## SnMgNa2 [P63/mmc]
MACE-MPA-0+D3(BJ) (machine-learned potential) results
lowest optical phonon at the zone centre (negative if imaginary): 54.57 cm⁻¹

## V6GeGa [Pm-3]
LAK results
density of states within about 0.2 eV of the Fermi level: 1.122 states/eV per atom
spin polarisation near the Fermi level: -42.98 %
largest spin moment on one atom: 0.341 μB

## Fe2BiScO6 [R3]
PBEsol results
largest spin moment on one atom: 3.632 μB

## cubic antimony trioxide
PET-OMAD-S+D3(BJ) (machine-learned potential) results
volume: 15.7 Å³/atom
experiment: volume 17.17 Å³/atom (diffraction)

## TaPd3 [Pm-3m]
PBEsol results
bulk modulus: 234 GPa

## Hg4S3Te [Cm]
PBE results
shear modulus (Hill average): 13.05 GPa
Young's modulus (Hill average): 35.51 GPa
Poisson's ratio (Hill average): 0.361
longitudinal speed of sound in a polycrystal: 2.882 km/s
transverse speed of sound in a polycrystal: 1.345 km/s
elastic Debye temperature: 145.9 K

## Bi4In3Ag5 [Pmm2], cell parameters taken from Ag5In3Sb4
PBE results
density of states within about 0.4 eV of the Fermi level: 0.394 states/eV per atom

## platinum dioxide, two-dimensional (2D) nanosheet
HSE06@PBE results
ionization potential: 8.05 eV

## ordered WSe1.5Te0.5 [P-3m1]
rSCAN results
calculated band gap: 0.51 eV

## ordered Ge0.5Si0.5O2 [P21212], (100) biaxial strain, ε = +2.4%
PET-OMAD-S (machine-learned potential) results
energy relative to the unstrained cell: 15.57 meV/atom
mean in-plane stress, positive in tension: 11.97 GPa

## WV2C3 [P-62c]
PBEsol results
density of states within about 0.4 eV of the Fermi level: 0.756 states/eV per atom

## TiMnN2 [P63/mmc]
SevenNet-l3i5 (machine-learned potential) results
remark: not the ground state
volume: 8.9 Å³/atom

## silicon-XII
Tersoff (force field) results
volume: 18.2 Å³/atom
experiment: Si (Fd-3m): volume 20.02 Å³/atom (diffraction)

## cobalt(II) bromide, two-dimensional (2D) nanosheet, cell parameters taken from CoCl2
PBEsol results
work function: 5.40 eV

## violarite (Ni2FeS4)
LDA results
formation energy: -0.62 eV/atom

## thallium bismuth telluride [R-3m]
PBE results
formation energy: -0.31 eV/atom

## rutile-type silica, uniaxial [110] strain of +1.2%
r²SCAN results
energy relative to the unstrained cell: 2.003 meV/atom
uniaxial stress, positive in tension: 6.748 GPa

## Ta2ZrC3 [C2/m], C2/m-type order, 50% pairs of dissimilar atoms
PBE results
density of states within about 0.4 eV of the Fermi level: 0.292 states/eV per atom

## 2H-SiC [P63mc], +1% uniaxial strain along [0001]
GW (G0W0@PBE) results
calculated band gap: 3.05 eV
experiment: unstrained SiC (2H, P63mc): band gap 3.2 eV

## Pd3Pt2Co3 [P4mm]
PBEsol results
density of states within about 0.2 eV of the Fermi level: 1.048 states/eV per atom
spin polarisation near the Fermi level: -37.07 %
largest spin moment on one atom: 1.909 μB

## In2GaP3 [P3m1]
PBE results
density: 4.418 g/cm³
mean distance to the nearest neighbour: 2.479 Å
lattice constant a: 4.108 Å
lattice constant c: 10.09 Å
mean distance from the P site to its 4 nearest neighbours: 2.519 Å

## GeSi3 [P-4m2], +3.6% biaxial strain in the (100) plane, other dimensions held
PBE results
remark: without LO-TO splitting
highest zone-center phonon: 451 cm-1
experiment: Si0.75Ge0.25 (diamond-type random alloy, Fd-3m): highest zone-centre phonon 502 cm⁻¹ (film, 300 K, Raman scattering)

## Ga4ZnNi [C2/m], (001) biaxial strain, ε = -1.5%
PBE results
density of states within about 0.2 eV of the Fermi level: 0.318 states/eV per atom

## Ni4MnFe3 [I4/mmm]
SevenNet-0 (machine-learned potential) results
formation energy: -0.02 eV/atom